DFT results

With PBE+U, we obtain for orthorhombic KAgCrO3 (No. 63) an a of 6.101 Å, a lattice parameter b of 11.00 Å and a cell parameter along the c axis of 5.505 Å.
With DFT (r2SCAN), we obtain for orthorhombic Ba3MoN3 (No. 63) an a of 9.249 Å, a lattice parameter b of 11.43 Å, a cell parameter along the c axis of 5.934 Å, a mass per unit volume of 5.825 g cm⁻³ and a nearest-neighbor distance averaged over all atoms of 2.257 Å.
Calculations on tetragonal Zr2TaMn3 (No. 123) with DFT (PBEsol) yield an a of 3.096 Å, a cell parameter along the c axis of 9.351 Å, a mass per unit volume of 9.787 g cm⁻³, a nearest-neighbor distance averaged over all atoms of 2.664 Å, a shortest bond length from Zr to its first coordination sphere of 2.699 Å and a distance from Zr to its farthest first-shell neighbor of 2.736 Å.
With DFT (r2SCAN), we obtain for orthorhombic Ni3B2 (No. 71) (under uniaxial strain of +1% in the [001] direction) an a of 3.027 Å, a lattice parameter b of 4.418 Å, a cell parameter along the c axis of 6.311 Å, a mass per unit volume of 7.779 g cm⁻³, a nearest-neighbor distance averaged over all atoms of 1.964 Å and a shortest bond length from Ni to its first coordination sphere of 2.013 Å. Experimentally, unstrained Ni3B2 (phase not stated) has a density of 7.5 g/cm³ (pycnometric).
With r2SCAN+rVV10, we obtain for Mo2SSe3 (Cm) an a of 11.77 Å, a lattice parameter b of 6.521 Å, a cell parameter along the c axis of 8.695 Å, a mass per unit volume of 6.113 g cm⁻³, a nearest-neighbor distance averaged over all atoms of 2.483 Å and a lattice angle β of the conventional cell of 131.4 degrees.
With DFT (PBEsol), we obtain for Cs2HgPo2 (C2/m) an a of 16.88 Å, a lattice parameter b of 5.842 Å, a cell parameter along the c axis of 5.287 Å, a mass per unit volume of 5.729 g cm⁻³, a nearest-neighbor distance averaged over all atoms of 3.207 Å and a lattice angle β of the conventional cell of 100.5 degrees.
Calculations on C20H14N4 (P-1) with HSE06+D3 yield an a of 5.654 Å, a lattice parameter b of 8.073 Å, a cell parameter along the c axis of 8.595 Å, a mass per unit volume of 1.370 g cm⁻³, a nearest-neighbor distance averaged over all atoms of 1.158 Å and a shortest bond length from C to its first coordination sphere of 1.078 Å.
Calculations on Mg4CdZnS6 (P2/m) (at 4 GPa) with hybrid DFT (HSE06) yield an a of 6.315 Å, a lattice parameter b of 3.641 Å, a cell parameter along the c axis of 8.905 Å, a mass per unit volume of 3.791 g cm⁻³, a nearest-neighbor distance averaged over all atoms of 2.555 Å and a shortest bond length from Mg to its first coordination sphere of 2.536 Å.
Calculations on C12H10Cl2HgN2O4 (P-1) (-4.5% biaxial strain in the (001) plane) with HSE06+D3 yield an a of 3.685 Å, a lattice parameter b of 6.080 Å, a cell parameter along the c axis of 15.24 Å, a mass per unit volume of 2.594 g cm⁻³, a nearest-neighbor distance averaged over all atoms of 1.255 Å and a shortest bond length from Hg to its first coordination sphere of 2.383 Å. Experiment gives C12H10Cl2HgN2O4 (P-1) a = 3.83, b = 6.563, c = 14.583 Å (single crystal, 298 K, single-crystal X-ray diffraction, on the paper's own axes).
Calculations on IrGa2O6 (Pnnm) with DFT (r2SCAN) yield an a of 4.501 Å, a lattice parameter b of 5.165 Å, a cell parameter along the c axis of 8.357 Å, a mass per unit volume of 7.311 g cm⁻³, a nearest-neighbor distance averaged over all atoms of 1.933 Å and a shortest bond length from Ir to its first coordination sphere of 1.925 Å.
With DFT (r2SCAN), we obtain for monoclinic InGaAl2P2SbAs (No. 8) ((010) biaxial strain, ε = -3%) an a of 14.76 Å, a lattice parameter b of 4.157 Å, a cell parameter along the c axis of 6.873 Å, a mass per unit volume of 4.415 g cm⁻³, a nearest-neighbor distance averaged over all atoms of 2.432 Å and a shortest bond length from Ga to its first coordination sphere of 2.441 Å.
Calculations on Hf2Ni4ZnGa (P-3m1) (-1.6% uniaxial strain along [1-100]) with DFT (r2SCAN) yield an a of 3.996 Å, a cell parameter along the c axis of 7.983 Å, a mass per unit volume of 10.81 g cm⁻³, a nearest-neighbor distance averaged over all atoms of 2.463 Å, a shortest bond length from Ga to its first coordination sphere of 2.403 Å and a distance from Ga to its farthest first-shell neighbor of 2.430 Å.